Simulation summary

## alpha-quartz-type GaAsO4 (P3121)
HSEsol results
cell parameter a: 5.012 Å
lattice parameter c: 11.381 Å
measured: a = 4.993, c = 11.366 Å (293 K, diffraction)

## KGaSnSe4 (I222)
r²SCAN+D4 results
cell parameter a: 6.440 Å
unit cell dimension b: 8.205 Å
lattice parameter c: 8.202 Å

## NaH (Fm-3m)
DFT (LDA) results
cell parameter a: 4.691 Å
measured: a = 4.872 Å (rocksalt)

## bismuth thiophosphate (Ibca)
r²SCANh results
cell parameter a: 11.199 Å
unit cell dimension b: 10.655 Å
lattice parameter c: 19.931 Å
measured: a = 10.601, b = 11.112, c = 19.661 Å (diffraction, on the paper's own axes)

## RbCuZrS3 (Cmcm)
r²SCANh results
cell parameter a: 3.767 Å
unit cell dimension b: 14.723 Å
lattice parameter c: 9.822 Å
measured: a = 3.76 Å (single crystal, 293 K, single-crystal X-ray diffraction, on the paper's own axes)

## livingstonite HgSb4S8
BLYP results
remark: it relaxed far from the starting structure
cell parameter a: 25.294 Å
unit cell dimension b: 4.733 Å
lattice parameter c: 31.362 Å
lattice angle β: 103.09 deg

## rock-salt NaCl (Fm-3m)
AM05 results
cell parameter a: 5.680 Å
measured: a = 5.64 Å (298 K)

## rhombohedral CsGeBr3 (R3m)
DFT-PBEsol results
cell parameter a: 7.774 Å
lattice parameter c: 9.673 Å
measured: a = 7.899, c = 9.998 Å (powder X-ray diffraction)

## gold monoiodide (P4_2/ncm)
SCAN results
cell parameter a: 4.343 Å
lattice parameter c: 14.156 Å
measured: a = 4.35 Å (AuI type, tetragonal)

## titanium trisulfide (P2_1/m)
DFT-PBE results
cell parameter a: 5.033 Å
unit cell dimension b: 3.418 Å
lattice parameter c: 9.718 Å
lattice angle β: 96.06 deg
measured: a = 4.948, b = 3.379, c = 8.748 Å (single crystal, single-crystal X-ray diffraction, on the paper's own axes)

## B20 RuGe
DFT (LDA) results
cell parameter a: 4.798 Å
measured: a = 4.847 Å (X-ray diffraction)

## Na2B8O13 (P21/c)
rev-vdW-DF2 results
cell parameter a: 8.371 Å
unit cell dimension b: 17.806 Å
lattice parameter c: 6.516 Å
lattice angle β: 97.70 deg

## cristobalite-type boron phosphate
DFT-r2SCAN results
cell parameter a: 4.352 Å
lattice parameter c: 6.659 Å
measured: a = 4.34, c = 6.65 Å (tetragonal, ordered low-cristobalite superstructure, 293 K, powder X-ray diffraction with LaB6 standard)

## SiS2-type beryllium bromide
r²SCAN+D4 results
cell parameter a: 5.584 Å
unit cell dimension b: 10.495 Å
lattice parameter c: 5.532 Å
measured: a = 5.569, b = 10.405, c = 5.543 Å (diffraction, on the paper's own axes)

## BaCuTeF (P4/nmm)
rev-vdW-DF2 results
cell parameter a: 4.423 Å
lattice parameter c: 9.291 Å
measured: a = 4.43, c = 9.371 Å (cell quoted from ICSD entry 245624)

## Li2Pd3B (P4332)
r²SCAN+rVV10 results
cell parameter a: 6.749 Å
measured: a = 6.753 Å

## cubic perovskite calcium titanium oxide
DFT-r2SCAN results
cell parameter a: 3.852 Å
measured: a = 3.897 Å (cubic perovskite, high-temperature phase, above about 1400 C)

## EuCdGeSe4 (Ama2)
DFT (LDA) results
cell parameter a: 10.423 Å
unit cell dimension b: 10.233 Å
lattice parameter c: 6.562 Å
measured: a = 10.752, b = 10.627, c = 6.674 Å (293 K, X-ray diffraction, on the paper's own axes)

## Ba2SmInSe5 (Cmc2_1)
rVV10 results
cell parameter a: 4.356 Å
unit cell dimension b: 19.151 Å
lattice parameter c: 13.446 Å
measured: a = 4.287, b = 18.805, c = 13.25 Å (153 K, diffraction, on the paper's own axes)

## CsCl-type ScAu
r²SCAN+rVV10 results
cell parameter a: 3.370 Å
measured: a = 3.369 Å (experimental lattice constant quoted from earlier work)

## Tl2212 (I4/mmm)
r²SCAN0 results
cell parameter a: 3.844 Å
lattice parameter c: 29.800 Å
measured: a = 3.855, c = 29.318 Å (single crystal, single-crystal X-ray diffraction)

## β-Ti3Au (Pm-3n)
HSE06+D3 results
cell parameter a: 4.988 Å
measured: a = 5.096 Å (diffraction)

## Cs2AgF4 (Cmce)
vdW-DF3-opt2 results
cell parameter a: 14.365 Å
unit cell dimension b: 6.375 Å
lattice parameter c: 6.374 Å

## Na6Si3OS8 (P2_1/c)
revTPSS results
cell parameter a: 6.845 Å
unit cell dimension b: 14.448 Å
lattice parameter c: 17.556 Å
lattice angle β: 112.15 deg

## FeSO4 (Pnma)
PBE0 results
cell parameter a: 8.726 Å
unit cell dimension b: 6.852 Å
lattice parameter c: 4.833 Å
measured: a = 8.704, b = 6.801, c = 4.787 Å (293 K, diffraction, on the paper's own axes)

## monoclinic cadmium metasilicate
revPBE+D3 results
cell parameter a: 6.998 Å
unit cell dimension b: 7.332 Å
lattice parameter c: 15.153 Å
lattice angle β: 94.68 deg
measured: a = 6.946, b = 7.256, c = 15.07 Å (on the paper's own axes)

## cesium tetrachlorocuprate(II) (Pnma)
r²SCAN+D3 results
cell parameter a: 9.725 Å
unit cell dimension b: 7.536 Å
lattice parameter c: 12.252 Å
measured: a = 9.719, b = 7.658, c = 12.358 Å (diffraction, on the paper's own axes)

## alpha-Ce3Al
DFT-PBEsol results
cell parameter a: 6.551 Å
lattice parameter c: 5.277 Å
measured: a = 7.05, c = 5.462 Å (α, A3)

## B33 HfPt (Cmcm)
r²SCAN+rVV10 results
cell parameter a: 3.360 Å
unit cell dimension b: 10.287 Å
lattice parameter c: 4.271 Å

## KCu4AsS4 (P2_1)
vdW-DF-cx results
cell parameter a: 6.458 Å
unit cell dimension b: 6.305 Å
lattice parameter c: 9.500 Å
lattice angle β: 102.28 deg

## perovskite praseodymium scandate
SCAN results
cell parameter a: 5.790 Å
unit cell dimension b: 8.039 Å
lattice parameter c: 5.603 Å
measured: a = 5.78, b = 8.024, c = 5.607 Å (orthorhombic perovskite, Pnma setting, powder X-ray diffraction, on the paper's own axes)

## tetragonal bismuthyl bromide
MS2 results
cell parameter a: 3.909 Å
lattice parameter c: 8.628 Å
measured: a = 3.929, c = 8.115 Å (powder XRD)